According to PET-OMAD-S+D3(BJ) (machine-learned potential), ZB InAs (remark: without LO-TO splitting) has a top optical phonon of 218 cm-1. When InAs (F-43m) is measured, the highest zone-centre phonon is 217 cm⁻¹ (at room temperature, by Raman scattering). According to PET-OMAD-S (machine-learned potential), MoPAs (Cmc21) (remark: without LO-TO splitting) has a top optical phonon of 419 cm-1. According to SevenNet-l3i5+D3(BJ) (machine-learned potential), SnPbBa2F8 (P4mm, tetragonal) (remark: without LO-TO splitting) has a top optical phonon of 433 cm-1. At the GFN1-xTB (tight binding) level, NiSi2 (Fm-3m) (-0.75% uniaxial strain along [110]) (remark: without LO-TO splitting) shows a top optical phonon of 210 cm-1. At the MACE-MPA-0 (machine-learned potential) level, SiO2 (Pna21, orthorhombic) (remark: without LO-TO splitting) shows a top optical phonon of 1159 cm-1. When SiO2 (rutile (stishovite), P42/mnm) is measured, the highest zone-centre phonon is 967 cm⁻¹ (Raman scattering). At the DFT (PBEsol) level, In2GaAlSe6 (P-6m2) (remark: without LO-TO splitting) shows a top optical phonon of 352 cm-1. According to DFT (PBE), SnPbBa2O6 (P4/mmm, tetragonal) (remark: without LO-TO splitting) has a top optical phonon of 588 cm-1. At the SevenNet-0 (machine-learned potential) level, ZnMgAsI (P3m1, trigonal) (remark: without LO-TO splitting) shows a top optical phonon of 271 cm-1. At the SevenNet-0+D3(BJ) (machine-learned potential) level, Na2TaNbO6 (R3) (+3% biaxial strain in the (0001) plane) (remark: without LO-TO splitting) shows a top optical phonon of 897 cm-1. At the PET-OMat-S (machine-learned potential) level, AgPdPtCo (Pmmm, orthorhombic) (remark: without LO-TO splitting) shows a top optical phonon of 209 cm-1. According to PET-OMat-S (machine-learned potential), Ru2BiScO6 (P4/mmm, tetragonal) (remark: without LO-TO splitting) has a top optical phonon of 869 cm-1. At the PET-MAD-S 1.6 (machine-learned potential) level, WTiSi4 (C2/m) (remark: without LO-TO splitting) shows a top optical phonon of 389 cm-1.